[GW (G0W0 from r2SCAN)] 3R β-CuSCN: calculated minimum direct band gap = 4.06 eV, calculated band gap including spin-orbit coupling = 3.88 eV, calculated minimum direct band gap with spin-orbit coupling = 4.04 eV [experimental value: band gap 3.6 eV (beta, hexagonal (rhombohedral), powder, UV-visible absorption); CuSCN (rhombohedral beta-CuSCN, R3m): smallest direct gap 3.84 eV (film, UV-vis absorption)]
[r2SCAN meta-GGA] Mg2Ir2Sn (Immm), 193Ir Mössbauer spectrum: Ir Mössbauer ΔE_Q = -3.81 mm/s, V_zz at the Ir nucleus = -24.4 ×10²¹ V/m², EFG asymmetry (Ir) = 0.28
[r2SCAN+rVV10 with HSE06 band edges] ilmenite-type TiSnO3 (R-3), Cl on O's site, in the growth that favours it most (remark: further charges may be stable): ΔE_f(q = +1) with the Fermi energy at the VBM = 0.11 eV
[r2SCAN meta-GGA] Zr2FeRu (P4/mmm): T_CW = 129 K, magnon band width = 355 meV, max. magnon speed = 78 km/s
[r2SCAN meta-GGA] AlN(0001)/Tb interface: energy per unit interface area = 0.08 J/m²
[r2SCAN with HSE06 band edges] AlGaSb2(001)/TiAl interface (remark: this method failed a lab check: a barrier's change between two contacts on one III–V crystal; this method failed a lab check: a barrier's change between two nitrides or other such compounds on Si or Ge): E_c − E_F at the interface = 0.46 eV, E_F − E_v at the interface = 0.39 eV
[r2SCAN meta-GGA] PtPdIr (C2/m, no. 12): V_zz at the Pt nucleus = 1.43 ×10²¹ V/m², EFG asymmetry (Pt) = 0.49
[HSE06 + SOC] SrBa4Te5 (R-3m, no. 166), mobile holes (h⁺): (S²σ/τ)_max at room temperature = 5.6 ×10¹⁰ W/(m K² s), (S²σ/τ)_max at T = 600 K = 14 ×10¹⁰ W/(m K² s), (S²σ/τ)_max at T = 900 K = 29 ×10¹⁰ W/(m K² s)